{"compound": "(102) Al2MgSiP4 surface", "space_group": "I-42m", "method": "r2SCAN", "valence band maximum below the vacuum level [eV]": 5.77}
{"compound": "Co2GaGe2", "space_group": "P-3m1", "system": "(0001) surface, sites: 1", "method": "RPA, on RPBE's structures", "RPA adsorption energy of C [eV]": 2.70}
{"compound": "Ta48AuGe15 (tantalum gold germanide)", "space_group": "P1", "method": "r2SCAN", "magnetization M [Bohr magnetons per atom]": 0.00}
{"compound": "Ba4Ag3Si20 (barium silver silicide)", "space_group": "R3c", "system": "(0001) slab", "method": "r2SCAN", "surface formation energy [J m⁻²]": 0.95}
{"compound": "ordered Rb0.5Na0.5DyO2", "space_group": "P6_3/mmc", "method": "r2SCAN", "G-modulus [GPa]": 54, "Young's modulus E [GPa]": 135}
{"compound": "rhombohedral bismuth triselenide", "method": "vdW-DF3-opt2", "interlayer sliding barrier [meV/Å^2]": 4.21, "barrier height for layer gliding (at the higher-barrier gap where there are two) [meV/Å^2]": 4.21}
{"compound": "Ca-Pd-Tl compound CaPdTl2", "space_group": "Cmcm", "method": "r2SCAN", "density [g/cc]": 9.59, "decomposition energy (negative if stable) [meV/atom]": -8, "E_coh [eV/atom]": 3.06, "DOS at the Fermi level [per eV per atom]": 0.46}
{"compound": "Rb2BaMo2O8 (rubidium barium molybdenum oxide)", "space_group": "R-3m", "method": "G0W0 from r2SCAN", "theoretical G0W0 band gap [eV]": 7.32, "measured": "optical gap = 4.4 eV (UV/Vis-NIR absorption edge)"}